Calculated properties

1. ordered Sn<sub>0.25</sub>Si<sub>0.25</sub>Ge<sub>0.5</sub> in No. 156, Sb incorporated on the Sn sublattice (Sb<sub>Sn</sub>) (site 1 of 4), 1 of 12 replaced: DFT-r2SCAN unit-cell parameter a 4.117 Å, unit-cell edge length c 27.24 Å, mean dopant-site bond length (CN = 4) 2.637 Å, relative change in volume per atom 0.353 %
2. Ru<sub>2</sub>CoCuAl<sub>2</sub> in No. 123: DFT-PBEsol unit-cell parameter a 2.893 Å, unit-cell edge length c 8.856 Å, calculated density 8.482 g/cm^3, average nearest-neighbor distance 2.511 Å, shortest interatomic distance 2.474 Å
3. Ag<sub>3</sub>CuIn<sub>4</sub>Te<sub>8</sub> in No. 81, Zn incorporated on the In sublattice (Zn<sub>In</sub>) (site 2 of 3), 1 of 8 replaced: DFT-r2SCAN unit-cell parameter a 6.372 Å, unit-cell edge length c 12.82 Å, mean dopant-site bond length (CN = 4) 2.661 Å, relative change in volume per atom -1.789 %
4. Cu<sub>2</sub>GaAlTe<sub>4</sub> in No. 82, Sn incorporated on the Al sublattice (Sn<sub>Al</sub>), 1 of 4 replaced: DFT-r2SCAN unit-cell parameter a 6.074 Å, unit-cell edge length c 12.12 Å, mean dopant-site bond length (CN = 4) 2.903 Å, relative change in volume per atom 2.099 %
5. wolframite-type ScTaO<sub>4</sub>, Cd incorporated on the Sc sublattice (Cd<sub>Sc</sub>), 1 of 4 replaced: DFT-r2SCAN unit-cell parameter a 4.840 Å, lattice parameter b 5.742 Å, unit-cell edge length c 5.145 Å, mean dopant-site bond length (CN = 6) 2.233 Å, relative change in volume per atom 2.274 %
6. L12 HfRh<sub>3</sub>: DFT-r2SCAN unit-cell parameter a 3.913 Å, calculated density 13.50 g/cm^3, average nearest-neighbor distance 2.767 Å, mean Hf–neighbor distance (12 nearest neighbors) 2.767 Å [observed: a = 3.911 Å (Cu3Au type)]
7. La<sub>2</sub>IrGe<sub>3</sub> in No. 191, Ba incorporated on the La sublattice (Ba<sub>La</sub>) (next to 12 Ge), 1 of 8 replaced: DFT-r2SCAN unit-cell parameter a 8.584 Å, unit-cell edge length c 4.413 Å, mean dopant-site bond length (CN = 12) 3.390 Å, relative change in volume per atom 2.216 %
8. NbS in P-3m1, Na substituting for Nb, 1 in 18: DFT-r2SCAN unit-cell parameter a 3.326 Å, unit-cell edge length c 6.612 Å, mean dopant-site bond length (CN = 6) 2.587 Å, relative change in volume per atom 1.462 %
9. stannite-type Cu<sub>2</sub>CdSnTe<sub>4</sub>: DFT-PBEsol unit-cell parameter a 6.203 Å, unit-cell edge length c 12.24 Å [observed: a = 6.198, c = 12.256 Å (powder)]
10. In<sub>5</sub>Al<sub>3</sub>P<sub>3</sub>As<sub>5</sub> in No. 6, Te incorporated on the As sublattice (Te<sub>As</sub>) (site 5 of 5), 1 of 10 replaced: DFT-r2SCAN unit-cell parameter a 7.259 Å, lattice parameter b 4.170 Å, unit-cell edge length c 13.65 Å, mean dopant-site bond length (CN = 4) 2.798 Å, relative change in volume per atom 2.435 %
11. In<sub>5</sub>GaAs<sub>3</sub>Sb<sub>3</sub> in No. 25, Si incorporated on the In sublattice (Si<sub>In</sub>) (site 5 of 5), 1 of 10 replaced: DFT-r2SCAN unit-cell parameter a 4.428 Å, lattice parameter b 4.416 Å, unit-cell edge length c 18.60 Å, mean dopant-site bond length (CN = 4) 2.523 Å, relative change in volume per atom -1.461 %
12. Na<sub>2</sub>Cu<sub>3</sub>Ge<sub>4</sub>O<sub>12</sub> in No. 2: DFT-r2SCAN (remark: not the ground state; doubtful: this method may have relaxed the cell to another structure than the given one) unit-cell parameter a 5.458 Å, lattice parameter b 6.469 Å, unit-cell edge length c 7.561 Å
13. Pd<sub>6</sub>Au<sub>5</sub>Zn in No. 71, Pt incorporated on the Au sublattice (Pt<sub>Au</sub>) (site 2 of 3), doped with 10% platinum: DFT-PBEsol unit-cell parameter a 3.990 Å, lattice parameter b 7.720 Å, unit-cell edge length c 11.95 Å, mean dopant-site bond length (CN = 12) 2.792 Å, relative change in volume per atom -0.695 %
14. CaAuGa, slab model of the (100) surface, approximately 8 Å thick, indexed in the unit cell of the ordered structure: DFT-PBEsol unit-cell parameter a 4.534 Å, lattice parameter b 7.215 Å, average nearest-neighbor distance 2.721 Å, distance between the outermost atomic planes 6.740 Å
15. orthorhombic ZnGeN<sub>2</sub> in No. 33, F incorporated on the N sublattice (F<sub>N</sub>) (site 1 of 2), 1 of 16 replaced: DFT-HSE06 unit-cell parameter a 5.489 Å, lattice parameter b 6.497 Å, unit-cell edge length c 5.155 Å, mean dopant-site bond length (CN = 4) 2.217 Å, relative change in volume per atom 0.984 %
16. Bi<sub>2</sub>Ge<sub>3</sub>O<sub>9</sub> in No. 176, Cd incorporated on the Bi sublattice (Cd<sub>Bi</sub>), 1 of 4 replaced: DFT-r2SCAN unit-cell parameter a 6.841 Å, unit-cell edge length c 10.18 Å, relative change in volume per atom -1.882 %
17. Mg<sub>2</sub>AgGaS<sub>4</sub> in No. 121, P incorporated on the S sublattice (P<sub>S</sub>), 1 of 16 replaced: DFT-r2SCAN unit-cell parameter a 5.742 Å, unit-cell edge length c 10.74 Å, mean dopant-site bond length (CN = 4) 2.453 Å, relative change in volume per atom 0.458 %
18. ZrSn2S3Se3 in P3m1: r2SCAN+D3(BJ) unit-cell parameter a 3.744 Å, unit-cell edge length c 18.23 Å
19. La<sub>2</sub>Sb in No. 139: DFT-r2SCAN unit-cell parameter a 4.655 Å, unit-cell edge length c 18.29 Å, calculated density 6.696 g/cm^3, average nearest-neighbor distance 3.327 Å, shortest interatomic distance 3.291 Å [observed: a = 4.626, c = 18.06 Å (powder, 298 K, X-ray diffraction), density = 6.87 g/cm³ (298 K, X-ray density)]
20. α-Ga<sub>2</sub>O<sub>3</sub>: DFT-r2SCAN unit-cell parameter a 4.985 Å, unit-cell edge length c 13.44 Å [observed: a = 4.98, c = 13.43 Å (α)]
21. NaAuTe in No. 194, Pb incorporated on the Au sublattice (Pb<sub>Au</sub>), 1 of 8 replaced: DFT-r2SCAN unit-cell parameter a 4.686 Å, unit-cell edge length c 8.627 Å, mean dopant-site bond length (CN = 3) 3.100 Å, relative change in volume per atom 2.922 %
22. SrLa2O4 in Fd-3m, P substituting for O, 1 in 16: DFT-HSE06 unit-cell parameter a 10.40 Å, mean dopant-site bond length (CN = 4) 2.927 Å, relative change in volume per atom 3.040 %
23. CaPtGeSi<sub>2</sub> in No. 107: DFT-r2SCAN unit-cell parameter a 4.285 Å, unit-cell edge length c 9.995 Å, calculated density 6.587 g/cm^3, average nearest-neighbor distance 2.568 Å, shortest interatomic distance 2.396 Å
24. Sr2Cu2ZrSe5 in C2/m: DFT-r2SCAN unit-cell parameter a 13.59 Å, lattice parameter b 4.042 Å, unit-cell edge length c 9.512 Å